Calculated properties

PBE run on WMoNi6 (P-6m2, No. 187) finished: volumetric mass density = 10.96 g/cm3, average nearest-neighbor distance ⟨dNN⟩ = 2.537 Å, lattice parameter a = 5.089 Å, c lattice constant = 4.268 Å, ⟨dNN⟩ (Ni site, 12-fold coordination) = 2.568 Å
PET-OMAD-S (machine-learned potential) run on ScYAlN3 (P3m1, No. 156) finished: modulus of rigidity (Hill average) = 40.06 GPa, E_VRH = 109.5 GPa, single-crystal elastic constant C11 = 207.4 GPa, single-crystal elastic constant C12 = 98.83 GPa, single-crystal elastic constant C13 = 90.27 GPa, single-crystal elastic constant C33 = 271.2 GPa
r²SCAN run on Na3BiO4 (I-42m, No. 121) finished: atomic volume = 16.8 A^3/atom; vs measured: Na3BiO4 (P2/c): volume = 13.08 Å³/atom (diffraction)
PBE+D3(BJ) run on W4SeS7 (Cm, No. 8), -2.4% biaxial strain in the (100) plane finished: first-shell W bond distance (max.) = 2.517 Å, relative change in the (100) interplanar spacing = 0.843 %